DFT results

Experimentally, MgSO4 (Pnma) has a formation enthalpy of -1290 kJ/mol (powder, 298.15 K, HCl solution calorimetry by Ko and Daut). anhydrous magnesium sulfate (Pnma) was studied in DFT-r2SCAN, where its energy of formation equals -2.12 eV/atom.
Y2Ni2Pb (Cmmm) was studied in DFT-r2SCAN, where its shear modulus equals 31 GPa and its Young's modulus equals 82 GPa.
ClH₂I₃O (P2₁) was studied in r²SCAN+D4, where its volume equals 27.6 Å³/atom.
Tb2Pt3AuGe2 (P21) (no spin) was studied in DFT-PBE, where its energy of formation equals -0.91 eV/atom.
AlCoO₆Pr₂ (R3̄) was studied in DFT-r2SCAN, where its mean linear thermal expansion at 300 K in the full quasi-harmonic approximation by r2SCAN equals 7.8 10⁻⁶/K and its share of the positive part of the expansion at 300 K that modes with a negative Grüneisen parameter cancel, by r2SCAN equals 0.0 %.
YCuZn3Te5 (P3m1) was studied in DFT-HSE06, where its theoretical band gap equals 1.11 eV.
O₃OsRb (R3̄m) was studied in DFT-r2SCAN, where its magnetisation μ0M in r2SCAN equals 0.00 T.
Mo₂O₇Sr (Ibam) was studied in DFT-r2SCAN, where its density equals 3.72 g/cm³, its energy above competing phases equals 66 meV/atom and its cohesive energy equals 5.72 eV/atom.
Rb2US4 (I4/mmm) was studied in DFT-HSE06, where its theoretical least direct gap equals 1.38 eV.
GdGeSn (Cmcm) was studied in DFT-r2SCAN, where its bulk modulus equals 68 GPa.
Within DFT-PBE, Eu₂I₂Mn₂S₃ (P3̄m1) is found to have a volume of 27.3 Å³/atom.
CeCuNSe (P4/nmm) was studied in r²SCAN+rVV10, where its volume equals 16.8 Å³/atom.
Co₂Ge₄ScY (Pmma) was studied in DFT-r2SCAN, where its volume equals 16.9 Å³/atom.
Within DFT-r2SCAN, Ta5OsSi3 (P63/mcm) is found to have a volume of 16.0 Å³/atom.
ClF₄Rb (I4/mcm) was studied in DFT-HSE06, where its theoretical least direct gap equals 5.63 eV.
AlCl₂KS (Ima2) was studied in G0W0@r²SCAN, where its theoretical excess of the least direct gap over the band gap by G0W0, before the exciton equals 0.00 eV.
Within r²SCAN+rVV10, Tl2CuTaSe4 (Fddd) is found to have a volume of 27.9 Å³/atom.
Within r²SCAN+rVV10, BiCs₂F₆K (Fm3̄m) is found to have a density of 4.85 g/cm³, an energy above competing phases of 6 meV/atom and a cohesive energy of 3.93 eV/atom.
Within DFT-HSE06, Ba4Nb2O9 (P-3m1) is found to have a theoretical band gap of 4.49 eV.
BNb₃Ni₃Si₂ (P6̄2m) was studied in DFT-PBE, where its volume equals 12.9 Å³/atom.
Cu₃Li₅S₄ (P4̄2m) was studied in r²SCANh, where its volume equals 14.5 Å³/atom.
Within r²SCAN+rVV10, Co₅I₂Se₄ (P3̄m1) is found to have a largest atomic moment of 1.99 μB, a magnetisation of 0.00 T, a size of the spin polarisation at Fermi level of 0.0 % and a lead of parallel spins over the best other order of -10 meV per magnetic atom.
CsRbAu2 (Amm2) was studied in DFT-r2SCAN, where its net moment equals 0.00 μB/atom.
Cl₄I₂Sr₃ (P3̄m1) was studied in r²SCAN+rVV10, where its net moment equals 0.00 μB/atom.